compound & space group & case & method & remark & highest phonon wavenumber at q = 0 (without LO–TO splitting) [1/cm] & experiment \\
\hline
KLi$_2$AcBi$_2$ & P$\bar{3}$m1, no. 164 & - & SevenNet-0 (machine-learned potential) & without LO-TO splitting & 313 & - \\
Mo$_3$Ru$_4$Co & Cmm2, no. 35 & - & MACE-MPA-0 (machine-learned potential) & without LO-TO splitting & 184 & - \\
V$_4$CrSe$_4$ & I4/m, no. 87 & - & PET-OMat-S (machine-learned potential) & without LO-TO splitting & 334 & - \\
C$_{13}$H$_9$NSe & P2$_1$2$_1$2$_1$, no. 19 & external pressure of 2 GPa & MACE-MPA-0+D3(BJ) (machine-learned potential) & without LO-TO splitting & 3191 & - \\
Fe3InSn2 & P6/mmm & - & MACE-MPA-0 (machine-learned potential) & not the ground state; without LO-TO splitting & 178 & - \\
CS$_2$ & Pnma, no. 62 & - & vdW-DF3-opt2 & without LO-TO splitting & 1518 & CS2 (Cmce): highest zone-centre phonon 1530 cm⁻¹ (ATR infrared) \\
NbHf2Se2Te4 & P3m1 & - & rVV10 & without LO-TO splitting & 218 & - \\
C$_{22}$H$_{24}$Se$_4$ & P$\bar{1}$, no. 2 & keeping the C$_{22}$H$_{24}$S$_4$ lattice & r2SCAN+D3(BJ) & without LO-TO splitting & 3215 & - \\
MnNiSe$_2$O$_8$ & P$\bar{3}$m1, no. 164 & - & HSE12s & not the ground state; without LO-TO splitting & 1019 & - \\
XeF$_2$ & I4/mmm, no. 139 & external pressure of 4 GPa & r2SCAN+D3(BJ) & without LO-TO splitting & 501 & - \\
Mn$_3$ZnGe$_2$ & P6/mmm, no. 191 & - & LDA & doubtful; without LO-TO splitting & 346 & - \\
Na2H11PO8 & Pmn21 & +1.5% uniaxial strain along [100] & rVV10 & without LO-TO splitting & 3441 & - \\
MgHgGe$_2$As$_4$ & I$\bar{4}$, no. 82 & - & MACE-MPA-0 (machine-learned potential) & without LO-TO splitting & 280 & - \\
HgMn$_6$S$_7$ & I$\bar{4}$m2, no. 119 & - & MACE-MPA-0 (machine-learned potential) & without LO-TO splitting & 265 & - \\
C$_2$H$_2$N$_6$O$_4$ & P2$_1$/c, no. 14 & external pressure of 1.5 GPa & r2SCAN+D3(BJ) & without LO-TO splitting & 3204 & - \\
PbHfSe$_3$ & Pm$\bar{3}$m, no. 221 & - & PBEsol & without LO-TO splitting & 235 & - \\
SrMgZn$_2$In$_2$ & P$\bar{3}$m1, no. 164 & - & PET-OMat-S (machine-learned potential) & without LO-TO splitting & 165 & - \\
Sn$_4$Si$_3$ & R3m, no. 160 & - & PET-OMat-S (machine-learned potential) & without LO-TO splitting & 434 & - \\
C$_6$H$_{16}$Al$_2$Cl$_4$N$_2$ & P$\bar{1}$, no. 2 & external pressure of 1.5 GPa & PET-OMAD-S+D3(BJ) (machine-learned potential) & without LO-TO splitting & 3064 & - \\
KAu$_2$PSe$_4$ & I222, no. 23 & - & SevenNet-l3i5 (machine-learned potential) & without LO-TO splitting & 346 & - \\
PdCo$_4$ & I4/m, no. 87 & - & PET-OMat-S (machine-learned potential) & without LO-TO splitting & 239 & - \\
Ti$_2$CoPtSi$_2$ & R3m, no. 160 & - & PET-OMat-S (machine-learned potential) & without LO-TO splitting & 293 & - \\
HfMnRhFe & F$\bar{4}$3m, no. 216 & - & PET-OMat-S (machine-learned potential) & without LO-TO splitting & 193 & - \\
Ni$_2$TaAl & P4/mmm, no. 123 & - & PET-OMat-S (machine-learned potential) & without LO-TO splitting & 312 & - \\